DFT results

bismuth(III) telluride, Va_Bi[0] (6-fold site) in a sheet, 30-atom cell by r2SCAN+D3(BJ) → calculated maximum gap around the Fermi energy 0.882 eV, calculated HOMO-LUMO gap 0.000 eV
enargite-type copper selenophosphate, Rh_Cu (site 1 of 2), 1 in 12 by HSE → calculated maximum gap around the Fermi energy 0.839 eV, calculated HOMO-LUMO gap 0.839 eV [experiment: Cu3PSe4 (Pmn21): optical gap 1.4 eV (at room temperature, by diffuse reflectance, on a powder)]
K2Li2RhO4 (space group C2/m) by HSE (remark: doubtful) → calculated maximum gap around the Fermi energy 1.163 eV
TiS3 (space group P21/m), Ni substituting for S (site 2 of 3), 8.33% Ni by HSE → calculated maximum gap around the Fermi energy 0.658 eV, calculated HOMO-LUMO gap 0.658 eV [experiment: undoped TiS3 (P21/m): band gap 0.9 eV (77 K, photocurrent spectroscopy)]